compound & symmetry & system & measured & functional & remark & result \\
\hline
tetragonal Li$_{8}$InGa$_{7}$Te$_{16}$ (lithium indium gallium telluride) & P$\bar{4}$, no. 81 & gap: HSE06, wavelength: 248, period: 100, width: 28, height: 150 & - & Meep, on r2SCAN+rVV10 with the gap of HSE06 & - & WGP ER (λ = 248 nm) 54.4 dB; 248 nm transmittance as a wire-grid polarizer 47 % \\
orthorhombic ruthenium diboride & Pmmn, no. 59 & spin-orbit: if heavy & - & isotropic Eliashberg theory in r2SCAN & - & r2SCAN superconducting transition temperature from isotropic Eliashberg theory including any spin-orbit correction 0.5 K \\
tetragonal intermetallic TiGaAl$_{2}$ & I4/mmm, no. 139 & - & - & r2SCAN meta-GGA & - & cell volume per atom 15.6 Å³/atom \\
orthorhombic Hf$_{2}$OS$_{3}$ & Pnma, no. 62 & - & - & r2SCAN+rVV10 & - & ΔH$_{f}$ -2.26 eV per atom \\
trigonal Ba$_{3}$SrSi$_{8}$ (barium strontium silicide) & P$\bar{3}$m1, no. 164 & - & - & PBEsol with the coupling to phonons & - & γ 11.73 mJ/(mol K²) \\
orthorhombic intermetallic SrNiAl$_{2}$ & Cmcm, no. 63 & - & - & r2SCAN, quasi-harmonic to first order & - & α$_{V}$/3 at 300 K (r2SCAN) 13.1 ppm/K; average linear thermal expansion coefficient from 300 to 1000 K calculated with r2SCAN 13.9 ppm/K; r2SCAN Grüneisen parameter γ at 300 K 1.20; constant-volume thermal pressure coefficient at 300 K from the r2SCAN functional 2.21 MPa/K \\
tetragonal AlGaMgGeAs$_{4}$ & I$\bar{4}$, no. 82 & - & - & r2SCANh & - & theoretical band gap E$_{g}$ 1.91 eV \\
Li2CuSi2 & I41/amd & - & - & GGA-PBEsol & - & ΔH$_{f}$ -0.24 eV per atom \\
Li4Ga2Al & R-3m & - & - & r2SCAN meta-GGA & - & calculated density 3.02 g/cc; signed distance to the hull of all other phases (positive above) 59 meV/atom; atomisation energy per atom 2.48 eV per atom; electronic DOS g(E$_{F}$) 0.23 per eV per atom \\
orthorhombic Ta$_{16}$B$_{15}$ (tantalum boride) & Imm2, no. 44 & - & - & r2SCAN meta-GGA & - & theoretical band gap E$_{g}$ 0.00 eV \\
rhombohedral Pd$_{2}$Be$_{3}$B (palladium beryllium boride) & R$\bar{3}$m, no. 166 & - & - & DFT-LDA & - & ΔH$_{f}$ -0.28 eV per atom \\
orthorhombic dysprosium borate & Pnma, no. 62 & - & DyBO3 (χ-DyBO3 (triclinic), P-1): density = 7.113 g/cm³ (polymorph made under high pressure) & r2SCAN meta-GGA & - & calculated density 6.92 g/cc; signed distance to the hull of all other phases (positive above) 55 meV/atom \\
orthorhombic ZnCdTeS & Pmm2, no. 25 & - & - & HSE06 hybrid DFT & - & ΔH$_{f}$ -0.67 eV per atom \\
InSnS2 & P4/mmm & - & - & r2SCAN+rVV10 & - & width of the photon-energy interval showing hyperbolic behaviour 0.00 eV; metric chroma (C*) 2; L* 70; a* -2; b* color value (+ yellow, − blue) -1; smallest principal value of ħω_p 4.06 eV \\
MgTa2O6 & P42/mnm & - & - & DD-r2SCANH with spin-orbit coupling & - & E$_{g}$^dir − E$_{g}$ (DD-r2SCANH) 0.04 eV \\
hexagonal Rb$_{3}$O (rubidium oxide) & P6$_{3}$/mcm, no. 193 & (11$\bar{2}$0) face & - & r2SCAN+rVV10 & - & surface energy γ 0.11 J/m² \\
cubic thallium niobate & Fd$\bar{3}$m, no. 227 & (211) face & - & r2SCAN meta-GGA & - & surface energy γ 0.63 J/m² \\
tetragonal Ag$_{2}$MgSiPo$_{4}$ & I$\bar{4}$, no. 82 & - & - & r2SCAN meta-GGA & without spin-orbit coupling & theoretical band gap E$_{g}$ 0.14 eV \\
orthorhombic RaHfTe$_{3}$ (radium hafnium telluride) & Pnma, no. 62 & - & - & HSE06 hybrid DFT & - & theoretical band gap E$_{g}$ 0.85 eV \\
rhombohedral CdZnHf$_{2}$N$_{4}$ (cadmium zinc hafnium nitride) & R3m, no. 160 & - & - & HSE06 hybrid DFT & - & theoretical direct gap E$_{g}$^dir 1.73 eV \\
monoclinic barium monoferrite & P2$_{1}$/c, no. 14 & - & - & r2SCAN+U & - & B$_{0}$ 79 GPa \\
tetragonal Ca$_{3}$VO$_{4}$ (calcium vanadium oxide) & I4/mmm, no. 139 & temperature: 300 & - & Boltzmann equation in r2SCAN+U & without scattering by spins & κ$_{l}$,avg (300 K, phonon BTE, r2SCAN+U) 18.69 W/m-K; minimum over directions of the lattice thermal conductivity κ$_{l}$ at 300 K from Boltzmann transport using r2SCAN with a Hubbard U correction 17.11 W/m-K; lattice thermal conductivity anisotropy κ$_{max}$/κ$_{min}$ at 300 K (r2SCAN+U, BTE) 1.14 \\
BaNbO2N & P4mm & gap: G0W0 & - & the Bethe-Salpeter equation (on r2SCAN's bands, from G0W0's gap), with any spin-orbit correction & - & first bright exciton energy with spin-orbit correction 3.46 eV \\
Dy2InGe2 & P4/mbm & - & - & r2SCAN meta-GGA & - & calculated density 8.65 g/cc; signed distance to the hull of all other phases (positive above) 0 meV/atom; electronic DOS g(E$_{F}$) 0.45 per eV per atom \\
hexagonal Cu$_{3}$Sn$_{2}$Sb (copper tin antimonide) & P6$_{3}$/mmc, no. 194 & - & - & r2SCAN+rVV10, from the Fermi surface & - & average plasma frequency 7.44 eV \\
orthorhombic tungsten trioxide & P2$_{1}$2$_{1}$2$_{1}$, no. 19 & - & WO3 (P21/c): size of the birefringence = 0.42 (single crystal, 298 K, maximum birefringence, modified Chaulnes method), refractive index = 2.3 & r2SCAN, of the electrons alone, at long wavelengths & - & birefringence δ 0.314; refractive index n 2.289 \\
tetragonal AlCuAgBaSe$_{4}$ & I$\bar{4}$, no. 82 & - & - & r2SCAN+rVV10 & - & largest site-resolved magnetic moment 0.24 μB; net magnetization 0.00 T; Fermi-level spin polarization magnitude 0.00 %; lowest energy among non-FM spin configurations, referenced to FM -6 meV per magnetic atom \\
orthorhombic MgZn$_{5}$As$_{4}$ (magnesium zinc arsenide) & Fddd, no. 70 & spin polarization neglected & - & r2SCAN+rVV10 & - & calculated density 5.25 g/cc; atomisation energy per atom 2.54 eV per atom \\
Ni2Be & Pnma & - & - & r2SCAN meta-GGA & - & G-modulus 82 GPa; Young's modulus E 218 GPa \\
trigonal HgGe$_{5}$Si$_{2}$SbAs & P3m1, no. 156 & - & - & r2SCAN meta-GGA & - & ΔH$_{f}$ 0.04 eV per atom \\
tetragonal CaBe$_{2}$N$_{2}$ (calcium beryllium nitride) & I4/mcm, no. 140 & - & volume = 10.64 Å³/atom (diffraction) & r2SCAN meta-GGA & - & cell volume per atom 10.5 Å³/atom \\
cubic Ga$_{4}$SbAs$_{3}$ & P$\bar{4}$3m, no. 215 & - & - & r2SCAN+rVV10 & - & B$_{0}$ 69 GPa \\